compound  space group  system  functional  remark  result  experimental value
PbPd<sub>3</sub>  Pm-3m, #221  -  HSE06  -  volume per atom 17 Å³/atom  volume = 16.16 Å³/atom (diffraction)
B2 RhHf  -  -  SCAN  -  formation energy -0.9 eV/atom  formation enthalpy = -191.6 kJ/mol (experimental value quoted from Topor and Kleppa)
La3S4  I-43d  -  PBE+D3  -  volume per atom 23 Å³/atom  volume = 23.52 Å³/atom (diffraction)
α-AlO<sub>2</sub>H  -  -  RPBE, Reuss's bound, as under hydrostatic pressure  -  incompressibility 120 GPa  bulk modulus = 145.3 GPa (ultrasonics by Haussühl)
spinel Co<sub>3</sub>O<sub>4</sub>  -  -  LDA  -  formation energy -1.3 eV/atom  formation enthalpy = -891 kJ/mol
cubic SrTiO3  Pm-3m  -  r2SCAN  without LO-TO splitting  ω<sub>max</sub>(Γ) 536 1/cm  highest zone-centre phonon = 546 cm⁻¹ (cubic perovskite, earlier experimental reports)
AgGdGe  P-62m, #189  -  RPBE  -  lattice parameter a 7.320 Å; unit-cell edge length c 4.306 Å  a = 7.154, c = 4.237 Å (single crystal, single-crystal X-ray diffraction)
C-type Dy<sub>2</sub>O<sub>3</sub>  -  -  vdW-DF2  -  lattice parameter a 10.852 Å  a = 10.665 Å (X-ray powder diffraction)
monoclinic TlGaSe2  C2/c  -  PBE  it relaxed far from the starting structure  calculated E<sub>gap</sub> 1.4 eV  band gap = 1.93 eV
CdK<sub>3</sub>B<sub>5</sub>O<sub>10</sub>  P2<sub>1</sub>/c, #14  -  BEEF-vdW  -  calculated smallest direct band-gap energy E<sub>g</sub>,dir 3.78 eV  -
scheelite-type PbWO4  I41/a  -  r2SCAN+rVV10  -  single-crystal elastic constant C33 104 GPa; single-crystal elastic constant C44 27.1 GPa; single-crystal elastic constant C66 44.9 GPa  -
zinc-blende CuCl  F-43m, #216  -  r2SCAN  of the electrons alone, at long wavelengths  refractive index (RI) 2.12; birefringence 0.000  refractive index = 1.93 (cubic)
rock-salt NiO  -  -  RPBE  -  spin magnetic moment μ<sub>S</sub> on the nickel atom 1.41 μB  ordered moment = 1.9 μB (rhombohedrally distorted rocksalt, antiferromagnetic, for Ni, 7.7 K, neutron powder diffraction)
antifluorite Mg<sub>2</sub>Si  -  -  optB86b-vdW  -  longitudinal sound velocity 7.64 km s⁻¹; speed of sound (shear) 4.82 km s⁻¹; θ<sub>Debye</sub> 570 K  Debye temperature = 398 K
rock-salt CoO  Fm-3m  -  revPBE  the mean of the levels into which its lower symmetry splits it; the same as its TO mode, since it is a metal in this method  longitudinal optical phonon frequency at the Γ point 327 1/cm  zone-centre LO phonon = 546 cm⁻¹
Pd<sub>3</sub>Gd  Pm-3m, #221  -  r2SCAN0  -  spin magnetic moment μ<sub>S</sub> on the gadolinium atom 7.05 μB  -
VAgRb<sub>2</sub>S<sub>4</sub>  Fddd, #70  -  PBEsol  -  volume per atom 27 Å³/atom  volume = 28.16 Å³/atom (diffraction)
fluorite-type In<sub>2</sub>Au  -  -  revPBE  -  formation energy -0.2 eV/atom  formation enthalpy = -18 kcal/mol (298.15 K)
Cr2O3  R-3c  -  rev-vdW-DF2  -  volume per atom 10 Å³/atom  volume = 9.66 Å³/atom (diffraction)
Be<sub>2</sub>C  Fm-3m, #225  -  r2SCAN+rVV10  -  volume per atom 7 Å³/atom  volume = 6.77 Å³/atom (diffraction)
bertrandite (Be<sub>4</sub>Si<sub>2</sub>O<sub>9</sub>H<sub>2</sub>)  -  -  PBEsol  -  single-crystal elastic constant C33 219 GPa; single-crystal elastic constant C44 87.4 GPa; single-crystal elastic constant C66 60.4 GPa  -
V<sub>5</sub>Ge<sub>3</sub>  I4/mcm, #140  -  AM05  -  spin magnetic moment μ<sub>S</sub> on the vanadium atom 0.00 μB  -
Li<sub>2</sub>SiO<sub>3</sub>  Cmc2<sub>1</sub>, #36  -  PBE+D3  -  lattice parameter a 9.327 Å; lattice constant b 5.349 Å; unit-cell edge length c 4.667 Å  a = 9.36, b = 5.395, c = 4.675 Å (diffraction, on the paper's own axes)
rock-salt SrTe  -  structure relaxed with r2SCAN+rVV10  evGW0  -  calculated E<sub>gap</sub> 3.5 eV  smallest direct gap = 3.6 eV (optical spectroscopy)